Simulation summary

- PtAu (P-6m2), (11-20) surface, 5.6 Å film: DFT (r2SCAN) surface energy 1.52 J/m2
- delta-SnAu, (101̄0) facet, 15.3 Å slab: DFT-PBEsol work function φ 4.26 eV
- Al2InGa3Sb6 (P31m), (10-10) surface, 13.1 Å film: hybrid DFT (HSE06) CBM depth below vacuum 3.82 eV
- hexagonal ordered In₀.₅Ga₀.₅Se (P6₃mc), sheet, 1 layer thick: r²SCAN+D3(BJ) (remark: doubtful) CBM depth below vacuum 4.33 eV
- rhombohedral AlIn₃AsSb₃ (R3m), neutral As antisite on the In site (As(In)) (site 1 of 3), supercell size: 32 atoms, reference: pure elements: DFT-PBEsol formation energy E_f 0.13 eV
- orthorhombic ordered Sn₀.₅Ge₀.₅ (Fmmm): SevenNet-0 (machine-learned potential) formation enthalpy 0.13 eV atom⁻¹
- GaSe, sheet: DFT-PBEsol CBM depth below vacuum 4.11 eV
- ScBi2AlO6 (R3): DFT-PBE formation enthalpy -2.06 eV atom⁻¹
- orthorhombic SnGeSi₂O₈ (Cmmm), In substitutional on Ge (In(Ge)), substituted fraction x = 1/4: PW91 (remark: doubtful: it includes the strain energy of another functional's geometry) substitutional energy 1.96 eV
- orthorhombic AgCa (Cmcm), neutral Ca monovacancy (V(Ca)), cell size N_atoms = 24: DFT-PBEsol average outward displacement of the defect's nearest neighbors 0.033 angstrom, maximum host-atom displacement 0.108 angstrom
- orthorhombic Al₂ScYN₄ (Pmm2): DFT (LDA) (remark: doubtful) direction-averaged optical dielectric constant 8.345, polarization-averaged long-wavelength refractive index 2.889
- Ta2NbC3 (P-62m), (10-11) surface, 10.0 Å film: DFT-PBEsol average nearest-neighbor distance 2.077 angstrom, slab thickness d between the centres of the outermost atoms 9.243 angstrom, minimum atomic pair distance r_min 1.984 angstrom
- tetradymite (Bi2Te2S) (R-3m), sheet, 1 layer: r²SCAN+D3(BJ) calculated electronic band gap 1.22 eV [experimental value: bulk Bi2Te2S (R-3m): band gap 0.22 eV (polycrystal, from the Seebeck coefficient against temperature)]
- orthorhombic SnZn₂Cd₂GeO₈ (Pmm2): DFT (LDA) electron effective mass m* 0.18 mₑ
- tetragonal Co₂SrAs₂ (I4/mmm), (101) facet, 7.5 Å slab: DFT (r2SCAN) (remark: doubtful) calculated electronic band gap 0.00 eV
- wurtzite InP (P6₃mc): DFT (r2SCAN) volume per atom 25.7 Å3/atom [experimental value: InP (F-43m): volume 25.41 Å³/atom (diffraction)]
- rhombohedral Ga₂Li₃ (R3̄m), (0001) facet, 4.6 Å slab: DFT-PBEsol (remark: doubtful) average nearest-neighbor distance 2.583 angstrom, minimum atomic pair distance r_min 2.562 angstrom
- MoCrAl (I4mm): PW91 (remark: doubtful: it includes the strain energy of another functional's geometry) formation enthalpy -0.07 eV atom⁻¹
- CuPt-ordered In₀.₅Ga₀.₅Sb, Hg substitutional on In (Hg(In)), substituted fraction x = 1/7: PET-MAD-S 1.6 (machine-learned potential) substitutional energy 0.79 eV
- trigonal PtSnS₄ (P3̄m1), Sb substitutional on Sn (Sb(Sn)), +2% (0001) epitaxial strain, dopant fraction 1/4: r²SCAN+D3(BJ)-ATM+SOC substitutional energy 1.25 eV
- orthorhombic InCl (Cmcm), (100) facet, 8.6 Å slab: DFT (r2SCAN) average nearest-neighbor distance 2.815 angstrom, slab thickness d between the centres of the outermost atoms 6.285 angstrom, minimum atomic pair distance r_min 2.697 angstrom
- tetragonal ordered Cs₀.₂₅K₀.₅Na₀.₂₅ (P4/mmm): DFT-PBE volume per atom 73.6 Å3/atom
- rutile TiO2 (P42/mnm), (001) surface, 4.4 Å film: PET-OMat-S (machine-learned potential) surface energy 1.82 J/m2 [experimental value: TiO2 (rutile, P42/mnm): mean surface energy 2.2 J/m² (calorimetry)]
- gray antimony (Sb), (112̄0) facet, 13.1 Å slab: DFT-PBE (remark: doubtful) average DOS within approximately ±0.2 eV of the Fermi level 0.233 states/eV per atom
- zinc-blende BiGa (F4̄3m), (110) facet, 9.0 Å slab: DFT (r2SCAN) CBM depth below vacuum 3.93 eV
- orthorhombic NiCo₂Si₆ (Immm), (100) facet, 7.6 Å slab: DFT-PBE work function φ 4.99 eV
- monoclinic TaAsP (C2/m): DFT (r2SCAN) cell parameter a 9.162 angstrom, lattice parameter b 3.378 angstrom, c 7.617 angstrom, ρ_calc 9.384 g cm⁻³, average nearest-neighbor distance 2.494 angstrom, lattice angle β of the conventional cell 120.5 °
- monoclinic Pd₂NiPt₂ (Cm): DFT-PBEsol magnetization M 0.35 μB/atom
- triclinic Al₁₁Mn₄, Mo substitutional on Mn (Mo(Mn)) (site 1 of 2), substituted fraction x = 1/8: MACE-MPA-0 (machine-learned potential) substitutional energy 0.11 eV
- orthorhombic ordered Ga₀.₂Al₀.₈P (Imm2), neutral P monovacancy (V(P)) (next to 3 Al and 1 Ga), supercell size: 30 atoms, reference: pure elements: DFT-PBE formation energy E_f 4.03 eV
- orthorhombic TaGeSi (Fdd2), (010) facet, 4.4 Å slab: DFT-PBE (remark: doubtful: it includes the strain energy of another functional's geometry) surface energy 1.71 J/m2
- beta-SrSi₂ (I4₁/amd): PW91 average DOS within approximately ±0.4 eV of the Fermi level 0.302 states/eV per atom